DFT results

| crystal | space group | system | experiment | functional | remark | result |
|---|---|---|---|---|---|---|
| Cs₂LiInCl₆ | Fm3̄m, no. 225 | - | - | TPSS | - | electron effective mass 0.51 m_e |
| NbVB₂ | P2₁/m, no. 11 | P21/m atomic arrangement with 60% mixed pairs | - | MS-PBEl | - | DOS near EF (about ±0.4 eV) 0.292 states/eV per atom |
| FeCo₁₅Ni₄ | P4/mmm, no. 123 | under 5 GPa | - | PBEsol | - | DOS near EF (about ±0.4 eV) 1.112 states/eV per atom; spin polarisation in the vicinity of the Fermi level -55.82 %; largest local magnetic moment (spin contribution) 2.414 μ_B |
| CoPt | R3̄m, no. 166 | under 10 GPa | CoPt (P4/mmm) at ambient pressure: volume 13.34 Å³/atom (diffraction) | SevenNet-0 (machine-learned potential) | - | atomic volume 13.1 Å3/atom |
| C₅H₄N₂O₃S₂ | P1̄, no. 2 | - | - | r2SCAN+D3(BJ) | without LO-TO splitting | highest phonon wavenumber at q = 0 (without LO–TO splitting) 3560 1/cm |
| Ti₆MoWFe₄ | I4/mmm, no. 139 | - | - | PET-OMat-S (machine-learned potential) | - | atomic volume 14.0 Å3/atom |
| Na2FeH4 | Fmmm | spins 120° spiral | - | PBEsol | - | atomic volume 9.1 Å3/atom |
| Cd₅OTe₄ | I4̄m2, no. 119 | under 2 GPa | - | HSE06 | - | calculated band-gap energy 1.34 eV |
| C₆H₅I₂N | P2₁2₁2₁, no. 19 | - | a = 4.387, b = 10.963, c = 16.978 Å (200 K, diffraction, on the paper's own axes) | r2SCAN+D3(BJ) | - | unit-cell edge length a 4.387 Å; b lattice parameter 10.83 Å; cell parameter along the c axis 16.95 Å; density 2.843 g cm⁻³; average nearest-neighbor distance 1.279 Å; minimum distance from H to its nearest neighbors 1.012 Å |
| MgZnAl₄Se₈ | R3m, no. 160 | - | - | r²SCAN | - | electron effective mass 0.16 m_e |
| Cu2Ni3Sn2 | C2/m | at 3 GPa | - | SevenNet-l3i5 (machine-learned potential) | - | atomic volume 15.6 Å3/atom |
| Mn₂Al₃Ga₃ | C222, no. 21 | biaxially strained by +2.4% in the (001) plane, cell otherwise fixed | - | PBEsol | - | DOS near EF (about ±0.2 eV) 0.369 states/eV per atom; spin polarisation in the vicinity of the Fermi level 61.48 %; largest local magnetic moment (spin contribution) 2.123 μ_B; average of the two in-plane principal stresses (tension taken as positive) 5.728 GPa |
| FeAlGe | Pnma, no. 62 | - | - | TPSS | - | total magnetic moment per atom 0.33 μB/atom |
| Ti₃Pd₂NiGa₂Al | Amm2, no. 38 | - | - | PBEsol | - | DOS near EF (about ±0.2 eV) 0.688 states/eV per atom |
| HfZrTi₆Ge₄ | Amm2, no. 38 | - | - | optB86b-vdW | - | DOS near EF (about ±0.4 eV) 0.982 states/eV per atom |
| CsAlTe₂ | C2/c, no. 15 | - | - | AM05 | - | electron effective mass 0.73 m_e |
| ScTiMn₄ | P4/mmm, no. 123 | - | - | PET-OMat-S (machine-learned potential) | without LO-TO splitting | highest phonon wavenumber at q = 0 (without LO–TO splitting) 295 1/cm |
| Ta₂Fe₃Ni | R3̄m, no. 166 | 120-degree spin ordering | - | LDA | - | total magnetic moment per atom 0.00 μB/atom |
| Y₃PdIn₅ | P6̄2m, no. 189 | ε_[11̄00] = +1.5%, uniaxial | - | HISS | - | DOS near EF (about ±0.2 eV) 0.237 states/eV per atom; total energy per atom referenced to zero strain 1.821 meV per atom; σ_uniaxial (tensile > 0) 1.631 GPa |
| Pb₂ZrSnO₆ | Pmm2, no. 25 | - | - | r²SCAN | doubtful | hole effective mass mh* harmonically averaged over directions 1.044 m_e |
| PdAuAgSn₂ | P3m1, no. 156 | - | - | PET-OMat-S (machine-learned potential) | - | frequency of the lowest Γ-point optical mode (negative values denote imaginary frequencies) 42.75 1/cm |
| Na₃Ga | P4/mmm, no. 123 | - | - | PET-OMat-S (machine-learned potential) | doubtful: it relaxed to a cell whose proportions differ from the given one's by over 8% | formation energy per atom 0.02 eV/atom |
| MoCu₈ | I4/mmm, no. 139 | - | - | PBEsol | doubtful: the cells may differ in a second way, such as a distortion that only some of them made, so their differences needn't come from the stated change | DOS near EF (about ±0.2 eV) 0.494 states/eV per atom |
| K₃ClBr₂ | P3̄m1, no. 164 | - | - | PBEsol | - | GH 8.71 GPa; E_Hill 22.17 GPa; C11 27.26 GPa; C12 9.02 GPa; C13 12.66 GPa |